Simulation summary

tetragonal barium molybdate / vdW-DF-cx / compression modulus 63 GPa [lab value: bulk modulus 56 GPa (scheelite, high-pressure synchrotron powder X-ray diffraction)]
barite-type barium chromate / revTPSS / volume per atom 15.4 Å³ per atom [lab value: volume 15.38 Å³/atom (diffraction)]
orthorhombic BFeO4Pb (Pnma) / DFT-r2SCAN / compression modulus 69 GPa
cubic LuPd3 (Pm-3m) / vdW-DF2 / unit-cell edge length a 4.213 Å [lab value: a = 4.036 Å (diffraction)]
jacobsite (manganese ferrite) / optB88-vdW / compression modulus 158 GPa [lab value: bulk modulus 185 GPa (spinel)]
orthorhombic KNb3O8 (potassium triniobate) (Cmcm) / BLYP / formation energy from the elements -2.81 eV atom⁻¹
cubic MgO (magnesium oxide) (Fm-3m) / vdW-DF2 / calculated smallest valence-to-conduction band separation at the same k-point 4.58 eV [lab value: band gap 7.8 eV (magnesia)]
γ-silicon nitride / DFT-HSE06 / formation energy from the elements -1.05 eV atom⁻¹ [lab value: formation enthalpy -776 kJ/mol (powder, oxide melt drop solution calorimetry)]